{"compound": "MgSeTeZn", "space_group": "Pmm2", "method": "LAK", "volume [A^3/atom]": 28.6}
{"compound": "LaPtRhSi2", "space_group": "P4/nmm", "method": "r2SCAN meta-GGA", "volume [A^3/atom]": 17.9}
{"compound": "CuLaO3", "space_group": "R-3c", "system": "under biaxial strain of +0.5% in the (0001) plane", "expt.": "unstrained CuLaO3 (R-3c): volume = 11.54 Å³/atom (diffraction)", "method": "DFT (PBEsol)", "volume [A^3/atom]": 11.4}
{"compound": "Cr3Ge", "space_group": "Fm-3m", "system": "+1% biaxial strain in the (111) plane", "method": "DFT (PBEsol)", "volume [A^3/atom]": 12.1}
{"compound": "Ag2As2Ba", "space_group": "I4/mmm", "system": "uniaxially strained by -0.8% along [001]", "expt.": "unstrained Ag2As2Ba (I4/mmm): volume = 23.02 Å³/atom (295 K, diffraction)", "method": "DFT (PBEsol)", "volume [A^3/atom]": 22.6}
{"compound": "Cu2Mn2N", "space_group": "P4/mmm", "method": "DFT-LDA", "volume [A^3/atom]": 10.8}
{"compound": "Se4Ti5", "space_group": "I4/m", "method": "SOGGA", "volume [A^3/atom]": 17.3}
{"compound": "HNaS", "space_group": "Cmme", "method": "r2SCAN+D3(BJ)", "volume [A^3/atom]": 18.2}
{"compound": "K2P2Rb2Zn", "space_group": "R-3m", "system": "uniaxially strained by +1.2% along [1-100]", "method": "HSE06 hybrid DFT", "volume [A^3/atom]": 37.0}
{"compound": "Co2GaGe", "space_group": "Fm-3m", "system": "uniaxially strained by +1.5% along [111]", "method": "SCAN", "volume [A^3/atom]": 11.7}
{"compound": "InSeCl7", "space_group": "P1", "method": "PET-MAD-S 1.6+D3(BJ) (machine-learned potential)", "volume [A^3/atom]": 28.5}
{"compound": "CdNi6Ta", "space_group": "P4/mmm", "method": "DFT (PBEsol)", "volume [A^3/atom]": 12.1}
{"compound": "HfTiVSe6", "space_group": "Cm", "system": "-3% uniaxial strain along [010]", "method": "BEEF-vdW", "volume [A^3/atom]": 24.3}
{"compound": "Ag4AlAu4", "space_group": "Cm", "system": "under biaxial strain of -1% in the (001) plane", "method": "EAM (force field)", "volume [A^3/atom]": 16.7}
{"compound": "CuRuW", "space_group": "I4mm", "method": "r2SCAN meta-GGA", "volume [A^3/atom]": 13.8}
{"compound": "Cu2HfSSe2", "space_group": "C2/m", "system": "uniaxially strained by +1.2% along [010]", "method": "HSE06 hybrid DFT", "volume [A^3/atom]": 20.5}
{"compound": "Al2Co3Ga2Mn", "space_group": "P4/mmm", "system": "P4/mmm atomic arrangement with 17% mixed pairs", "method": "DFT (PBEsol)", "volume [A^3/atom]": 11.7}
{"compound": "Ag2Al", "space_group": "Pmmn", "system": "-1.5% biaxial strain in the (001) plane", "method": "PET-OMat-S (machine-learned potential)", "volume [A^3/atom]": 16.9}
{"compound": "ClGeH3", "space_group": "Cmc21", "method": "rVV10", "volume [A^3/atom]": 15.5}
{"compound": "AlNi2Ti", "space_group": "P4/mmm", "method": "HSE06 hybrid DFT", "volume [A^3/atom]": 12.7}
{"compound": "ScInGa2N4", "space_group": "P4/mmm", "method": "SCAN+rVV10", "volume [A^3/atom]": 10.8}
{"compound": "MnPdPtTe6", "space_group": "P312", "method": "MACE-MPA-0 (machine-learned potential)", "volume [A^3/atom]": 26.3}
{"compound": "Sr2Mg2SiGe", "space_group": "Pmma", "method": "PET-OMAD-S (machine-learned potential)", "volume [A^3/atom]": 25.3}
{"compound": "Cu2Ge", "space_group": "Fm-3m", "method": "HSE06 hybrid DFT", "volume [A^3/atom]": 15.3}
{"compound": "MgPt4ScSi2", "space_group": "Amm2", "method": "DFT (PBEsol)", "volume [A^3/atom]": 15.5}
{"compound": "BaCaMnO4", "space_group": "I4mm", "method": "DFT (PBEsol)", "volume [A^3/atom]": 12.9}
{"compound": "B3Hf2", "space_group": "Cmcm", "method": "MS-PBEl", "volume [A^3/atom]": 11.0}
{"compound": "geikielite (MgO3Ti)", "system": "uniaxially strained by -3% along [0001]", "expt.": "unstrained MgO3Ti (R-3): volume = 10.25 Å³/atom (diffraction)", "method": "SevenNet-l3i5+D3(BJ) (machine-learned potential)", "volume [A^3/atom]": 10.1}
{"compound": "Br6Ge2Pb", "space_group": "C2/m", "method": "rev-vdW-DF2", "volume [A^3/atom]": 31.7}
{"compound": "elpasolite CrCs2F6K", "expt.": "volume = 18.25 Å³/atom (diffraction)", "method": "HSEsol", "volume [A^3/atom]": 17.7}
{"compound": "Br4CaRb2", "space_group": "I4/mmm", "method": "rMS-RPBEl", "volume [A^3/atom]": 43.9}
{"compound": "W3MoO12", "space_group": "I4mm", "system": "-1% biaxial strain in the (110) plane", "method": "PET-MAD-S 1.6 (machine-learned potential)", "volume [A^3/atom]": 13.8}